{"formula": "Na2MnZnF6", "sg": "P4/mmm", "xc": "PBE+U", "formation energy [eV/atom]": -2.80}
{"formula": "Co3GePd3Si2", "sg": "P-6, no. 174", "xc": "GGA-PBE", "remark": "doubtful: it includes the strain energy of another functional's geometry", "formation energy [eV/atom]": -0.41}
{"formula": "ordered Mg0.5Zn0.5Se", "sg": "P3m1, no. 156", "xc": "GGA-PBE", "formation energy [eV/atom]": -0.97}
{"formula": "Ni6Si2Ge", "sg": "P-6", "xc": "GGA-PBEsol", "formation energy [eV/atom]": -0.54}
{"formula": "FeNbO6Sn2", "sg": "Pmm2, no. 25", "xc": "GGA-PBE", "formation energy [eV/atom]": -1.71}
{"formula": "KFeSe2", "sg": "C2/c", "xc": "r2SCAN meta-GGA", "remark": "doubtful: it includes the strain energy of another functional's geometry", "formation energy [eV/atom]": -0.91}
{"formula": "CMoNTi", "sg": "R3m, no. 160", "xc": "GGA-PBEsol", "formation energy [eV/atom]": -0.87}
{"formula": "LiLa2TaO6", "sg": "P21/c", "xc": "GGA-PBE", "remark": "doubtful: it includes the strain energy of another functional's geometry", "formation energy [eV/atom]": -3.12}
{"formula": "NiTi2", "sg": "Fm-3m, no. 225", "xc": "r2SCAN meta-GGA", "remark": "doubtful: it includes the strain energy of another functional's geometry", "formation energy [eV/atom]": 0.07, "experiment": "NiTi2 (Fd-3m): formation enthalpy -75.8 kJ/mol, or -0.262 eV per atom (give or take 0.018, by solution calorimetry)"}
{"formula": "HfO4Sn", "sg": "P2_1/c, no. 14", "xc": "RPBE", "remark": "doubtful: it includes the strain energy of another functional's geometry", "formation energy [eV/atom]": -2.31}
{"formula": "B2Ir3Zr", "sg": "P6/mmm, no. 191", "xc": "SevenNet-l3i5 (machine-learned potential)", "formation energy [eV/atom]": -0.56}
{"formula": "HfZrNbN3", "sg": "Imm2", "xc": "PET-OMat-S (machine-learned potential)", "formation energy [eV/atom]": -1.55}
{"formula": "Nb2GeSn", "sg": "P-6m2", "xc": "PET-MAD-S 1.6 (machine-learned potential)", "formation energy [eV/atom]": 1.08}
{"formula": "CoRuGeSi", "sg": "P4mm", "xc": "PET-OMat-S (machine-learned potential)", "formation energy [eV/atom]": -0.19}
{"formula": "ordered MoS0.5SeTe0.5", "sg": "P3m1, no. 156", "xc": "DFT-LDA", "formation energy [eV/atom]": -0.68}
{"formula": "baddeleyite O2Ti", "xc": "vdW-DF-cx", "formation energy [eV/atom]": -3.32, "experiment": "O2Ti (phase not stated): formation enthalpy -944.7 kJ/mol (298 K)"}
{"formula": "AlGa6Sb7", "sg": "Cm, no. 8", "xc": "SCAN", "remark": "doubtful: it includes the strain energy of another functional's geometry", "formation energy [eV/atom]": -0.15}
{"formula": "CuMg4O5", "sg": "I4/mmm, no. 139", "xc": "GGA-PBEsol", "formation energy [eV/atom]": -2.35}
{"formula": "AlBLa3", "sg": "Pm-3m, no. 221", "xc": "PET-OMat-S (machine-learned potential)", "formation energy [eV/atom]": -0.02}
{"formula": "AlBGa4N6", "sg": "Cm, no. 8", "xc": "WC", "remark": "doubtful: it includes the strain energy of another functional's geometry", "formation energy [eV/atom]": -0.62}
{"formula": "AgAuSn3", "sg": "C2, no. 5", "xc": "MACE-MPA-0 (machine-learned potential)", "formation energy [eV/atom]": -0.05}
{"formula": "Fe5Pd", "sg": "P-3m1, no. 164", "xc": "GGA-PBE", "remark": "not the ground state; doubtful: it includes the strain energy of another functional's geometry", "formation energy [eV/atom]": 0.17}
{"formula": "ordered Mo0.25W0.75Si2", "sg": "C2/m, no. 12", "xc": "GGA-PBEsol", "remark": "doubtful: it includes the strain energy of another functional's geometry", "formation energy [eV/atom]": -0.48}
{"formula": "WMoS2Te2", "sg": "P-6m2", "xc": "GGA-PBEsol", "remark": "doubtful: it includes the strain energy of another functional's geometry", "formation energy [eV/atom]": -0.47}
{"formula": "ordered Hf0.25Zr0.25Ti0.5O2", "sg": "I-4m2, no. 119", "xc": "MACE-MPA-0 (machine-learned potential)", "formation energy [eV/atom]": -3.32}
{"formula": "ordered In0.2Ga0.4Al0.4As", "sg": "Cm, no. 8", "xc": "GGA-PBE", "formation energy [eV/atom]": -0.37}
{"formula": "ScB6N7", "sg": "Fmm2", "xc": "PET-OMat-S+D3(BJ) (machine-learned potential)", "formation energy [eV/atom]": -1.13}
{"formula": "Al2IrRh", "sg": "P4/mmm, no. 123", "xc": "MACE-MPA-0 (machine-learned potential)", "formation energy [eV/atom]": -1.03}
{"formula": "BiK2NbO6", "sg": "P4/mmm, no. 123", "xc": "GGA-PBEsol", "formation energy [eV/atom]": -1.83}
{"formula": "Ge7S3Se4", "sg": "R3m, no. 160", "case": "R3m order with 43% unlike pairs", "xc": "MACE-MPA-0 (machine-learned potential)", "formation energy [eV/atom]": -0.21}
{"formula": "S4SnTi", "sg": "P-3m1, no. 164", "xc": "optB88-vdW", "formation energy [eV/atom]": -0.98}
{"formula": "AuGa3", "sg": "Pm-3n", "xc": "GGA-PBEsol", "formation energy [eV/atom]": -0.03}